Computed values

When Pd2 Te1 (Pnma, no. 62) is calculated with r²SCAN, the heat of formation is -0.31 eV atom⁻¹. When iron dibromide (C2/m, no. 12) is calculated with r2SCAN+U+rVV10, the heat of formation is -0.84 eV atom⁻¹. When FeBr2 (P-3m1) is measured, the formation enthalpy is -60.02 kcal/mol (298 K). We ran r2SCAN+rVV10 on K2 Rb2 Sb2 Zn1 (R3̄m, no. 166) and found that its heat of formation is -0.54 eV atom⁻¹. We ran r²SCAN on Au1 Nb3 (P4/mmm, no. 123) and found that its heat of formation is -0.09 eV atom⁻¹. We ran r2SCAN+rVV10 on Ge1 Hf1 Se6 (C2/m, no. 12) and found that its heat of formation is -0.59 eV atom⁻¹. When Ni1 Si1 Sr2 (Amm2, no. 38) is calculated with r²SCAN, the heat of formation is -0.33 eV atom⁻¹. When Cd2 Na2 O6 Po1 (C2/m, no. 12) is calculated with r²SCAN, the heat of formation is -1.29 eV atom⁻¹. When Co2 Mo1 Ta3 (Fmm2, no. 42) is calculated with r²SCAN, the heat of formation is -0.12 eV atom⁻¹. When Ag1 In1 Zr6 (Pm3̄, no. 200) is calculated with r²SCAN, the heat of formation is -0.15 eV atom⁻¹. We ran r²SCAN on Mg1 Pt2 Si2 Sr1 (P3̄m1, no. 164) and found that its heat of formation is -0.90 eV atom⁻¹. When Ge1 La1 N1 Ni2 (Cmcm, no. 63) is calculated with r²SCAN, the heat of formation is -0.75 eV atom⁻¹. We ran r²SCAN on Al2S3 (Cc) and found that its heat of formation is -1.24 eV atom⁻¹. When Al2S3 (P61) is measured, the formation enthalpy is -172.9 kcal/mol (298 K, combustion microbomb calorimetry). We ran r2SCAN+rVV10 on Ba3 N2 Si2 (P2₁/m, no. 11) and found that its heat of formation is -0.88 eV atom⁻¹. When Co2FeSi (Fm-3m) is calculated with r²SCAN, the heat of formation is -0.42 eV atom⁻¹. In the lab, it shows a formation enthalpy of -154 kJ/mol (powder, 298 K, high-temperature direct synthesis calorimetry). We ran r²SCAN on Au8 Pt1 (I4/mmm, no. 139) and found that its heat of formation is 0.02 eV atom⁻¹. We ran r²SCAN on Au2 Ga2 Mg1 (P6₃/mmc, no. 194) and found that its heat of formation is -0.36 eV atom⁻¹. We ran r²SCAN on FeNiGa (P3m1) and found that its heat of formation is -0.23 eV atom⁻¹. When Sr3Ca12Mg (P4/mmm) is calculated with r²SCAN, the heat of formation is 0.01 eV atom⁻¹. We ran r²SCAN on As1 Sc1 Ti1 (I4/mmm, no. 139) and found that its heat of formation is -1.11 eV atom⁻¹. We ran r²SCAN on C1 Fe2 P1 Zr1 (Cmcm, no. 63) and found that its heat of formation is -0.58 eV atom⁻¹. We ran r²SCAN on Mo6 Ta5 W1 (Immm, no. 71) and found that its heat of formation is -0.19 eV atom⁻¹. We ran r2SCAN+rVV10 on Au1 Ge1 Te2 (Pmm2, no. 25) and found that its heat of formation is -0.01 eV atom⁻¹. When Ti2Ni3Rh3 (Pmmm) is calculated with r²SCAN, the heat of formation is -0.58 eV atom⁻¹. We ran r²SCAN on Ir2 Pd1 Ti3 (P4/mmm, no. 123) and found that its heat of formation is -0.82 eV atom⁻¹. We ran r²SCAN on Mg3Rh2IrSn3 (P-62m) and found that its heat of formation is -0.41 eV atom⁻¹. When Cs2 Er2 Np1 Se6 (C2/m, no. 12) is calculated with r2SCAN+rVV10, the heat of formation is -1.93 eV atom⁻¹. When Cs1 K2 Np1 O5 (Immm, no. 71) is calculated with r²SCAN, the heat of formation is -2.43 eV atom⁻¹. We ran r2SCAN+rVV10 on Au1 Br1 F2 (C2/m, no. 12) and found that its heat of formation is -0.86 eV atom⁻¹. When F7 Hg3 Tl1 (C2/m, no. 12) is calculated with r²SCAN, the heat of formation is -1.64 eV atom⁻¹. We ran r²SCAN on La2 Rh1 Sn6 (Amm2, no. 38) and found that its heat of formation is -0.62 eV atom⁻¹. We ran r2SCAN+rVV10 on (C₆H₈N₂)(C₆Br₂F₄) (P1̄, no. 2) and found that its heat of formation is -0.28 eV atom⁻¹. When Be1 Pa2 Pt4 Si3 (P4̄m2, no. 115) is calculated with r²SCAN, the heat of formation is -0.99 eV atom⁻¹.